Net moment: calculated and measured

### Co2TiSb (Fm-3m)
| source | value | notes |
|---|---|---|
| r2SCAN meta-GGA | 0.75 μB/atom | calculated |
| measured | 0.405 μB | saturation moment per atom, low temperature compared to Tc, SQUID magnetometry |

### TbRh2Ge2 (I4/mmm)
| source | value | notes |
|---|---|---|
| PBEsol+SOC | 1.169 μB/atom | calculated |
| r2SCAN meta-GGA | 1.238 μB/atom | calculated |
| DFT (PBEsol) | 1.185 μB/atom | calculated |
| measured | 1.76 μB | saturation moment per atom, in a saturating field, 1.5 K, extraction magnetometry |

### D03 Fe3Al
| source | value | notes |
|---|---|---|
| HSE06 hybrid DFT | 2.122 μB/atom | calculated |
| r2SCAN meta-GGA | 1.857 μB/atom | calculated |
| DFT (PBE) | 1.494 μB/atom | calculated |
| measured | 1.3 μB | saturation moment per atom |

### Sr3Co2O6 (R-3c)
| source | value | notes |
|---|---|---|
| r²SCAN+U | 0 μB/atom | calculated |
| measured | 0.4091 μB | saturation moment per atom, powder, in a saturating field, SQUID magnetometry |